m-zirconia / r²SCAN / bulk modulus under hydrostatic pressure: 176 GPa / highest vibration at Γ, without the longitudinal shift: 748 cm⁻¹ [expt.: highest zone-centre phonon = 753 cm⁻¹ (monoclinic, powder, Raman spectroscopy)]
cubic boron arsenide / r2SCAN, under hydrostatic pressure / bulk modulus under hydrostatic pressure: 141 GPa
LiMgZn3P3 (space group Cm) / r2SCAN+rVV10, under hydrostatic pressure / bulk modulus under hydrostatic pressure: 72 GPa
NaBeSnF7 (space group P21/c) / r2SCAN+rVV10, under hydrostatic pressure / bulk modulus under hydrostatic pressure: 13 GPa
SnLi2GeS4 (space group Cm, #8) / r2SCAN+rVV10, under hydrostatic pressure / bulk modulus under hydrostatic pressure: 29 GPa
NaRb2SbF6 (space group Fm-3m, #225) / r2SCAN, under hydrostatic pressure / bulk modulus under hydrostatic pressure: 40 GPa
lead fluoride (space group Fm-3m, #225) / r2SCAN, under hydrostatic pressure / bulk modulus under hydrostatic pressure: 77 GPa
Ga2SrI4 (space group I4/mmm, #139) / r2SCAN+rVV10, under hydrostatic pressure / bulk modulus under hydrostatic pressure: 17 GPa
CsCl-type thallium iodide / r2SCAN+rVV10, under hydrostatic pressure / bulk modulus under hydrostatic pressure: 23 GPa